DFT results

Q: What does r2SCAN+rVV10 give for In2AgSbTe2 (#8)?
A: The E_f is -0.27 eV atom⁻¹.

Q: What does r2SCAN+rVV10 give for stannite SnBeCu2S4?
A: The K_0 is 86 GPa.

Q: What does HSE06+D3 give for Pb18TiSiO22 (I4)?
A: The calculated smallest direct band-gap energy E_g,dir is 2.77 eV, the calculated E_gap with SO coupling is 2.48 eV, the D_calc is 9.35 g cm⁻³ and the energy relative to the most stable decomposition products is 70 meV atom⁻¹.

Q: What does DFT (r2SCAN) give for orthorhombic perovskite TiMgO3?
A: The total magnetic moment per atom is 0.00 Bohr magnetons per atom.

Q: What does DFT (r2SCAN) give for Ga2Rh5Y3 (#166)?
A: The E_f is -0.90 eV atom⁻¹.

In experiments on CdSe (phase not stated), the electron mass is 0.13 m_e (300 K, zincblende and wurtzite not distinguished).
Q: What does r2SCAN+rVV10 give for CdSe (P63mc)?
A: The electron effective mass for density of states calculations is 0.10 m0, the hole density-of-states effective mass is 1.86 m0, the minimum interband spacing to the next-higher band over near-edge electron states is 0.60 eV, the lightest principal electron mass is 0.10 m0, the heaviest principal electron mass is 0.10 m0 and the energy of the lowest opposite-spin conduction state above the conduction band minimum is 0.00 eV.

Task: estimate the r2SCAN+rVV10 result for the (11-20) surface of YGa2 (P6/mmm).
Answer: work function 4.34 eV

In experiments on ZrSiO4 (I41/amd), the band gap is 6.5 eV (body-centred tetragonal, approximate).
Q: What does DD-RSH-CAM with spin-orbit coupling give for ZrSiO4 (I41/amd)?
A: The calculated VBM–CBM gap is 8.04 eV.

Task: estimate the DFT (r2SCAN) result for In2CdSiN4 (#121).
Answer: D_calc 6.51 g cm⁻³, energy relative to the most stable decomposition products 34 meV atom⁻¹ and cohesive energy E_c 4.10 eV atom⁻¹

Q: What does the study of adsorption in BEEF-vdW (on RPBE's structures) give for the (100) NiSb3 surface (#204)?
A: The BEEF-vdW ensemble uncertainty in the C adsorption energy is 0.22 eV, the σ(E_ads) of CH3 from the BEEF-vdW ensemble is 0.20 eV and the σ_BEEF-vdW(ΔE_ads(C) − ΔE_ads(CH3)) is 0.37 eV.

Q: What does DFT (r2SCAN) give for the (210) surface of Nb5As4 (I4/m)?
A: The γ_surf is 1.18 J m⁻².

Q: What does DFT (r2SCAN) give for the (111) Mg16PS15 surface (#42)?
A: The γ_surf is 0.62 J m⁻².

Q: What does DFT (r2SCAN) give for the (001) surface of Sc2Ta2C3 (C2/m)?
A: The γ_surf is 2.29 J m⁻².

As measured, ThP (Fm-3m) has a formation enthalpy of -361.3 kJ/mol (298 K, relative to white phosphorus).
Q: What does DFT (r2SCAN) give for rocksalt ThP?
A: The E_f is -1.74 eV atom⁻¹.

Q: What does DFT (r2SCAN) give for AlFeMn2 (#44)?
A: The shear modulus is 77 GPa and the E-modulus is 186 GPa.

In experiments on CaCN2 (R-3m), the formation enthalpy is -352 kJ/mol (298 K).
Q: What does r2SCAN+rVV10 give for CaCN2 (#166)?
A: The E_f is -1.06 eV atom⁻¹.

Q: What does DFT (r2SCAN) give for SmGa2 (P6/mmm)?
A: The shear modulus is 64 GPa and the E-modulus is 151 GPa.

Q: What does r2SCAN+rVV10 give for the (011) Ti3SiN surface (#63)?
A: The γ_surf is 2.65 J m⁻².

Q: What does DFT (r2SCAN) give for Cu3AsTe4 (#121)?
A: The mean atomic volume is 26.5 Å3/atom.

As measured, GaCaN (P4/nmm) has a volume of 16.05 Å³/atom (diffraction).
Task: estimate the DFT (r2SCAN) result for GaCaN (#129).
Answer: mean atomic volume 15.9 Å3/atom

Task: estimate the DFT (r2SCAN) result for TcTi2Si6 (#21).
Answer: K_0 175 GPa

Task: estimate the DFT (r2SCAN) result for the (110) PbHo3N surface (#221).
Answer: γ_surf 1.12 J m⁻²

Q: What does DFT (r2SCAN) give for Sn11AgO24 (#10)?
A: The highest magnetic moment on any atom is 0.25 μB, the saturation magnetisation μ_0M_s is 0.00 T and the min(E_non-FM) − E_FM is -22 meV per magnetic atom.

Q: What does an estimate of Ce³⁺'s light (PBEsol ΔSCF and a learned potential's force constants, scaled to measurement) give for BaLaAlO4 (P212121)?
A: The estimated photon energy of 5d → 4f emission from trivalent cerium is 2.94 eV.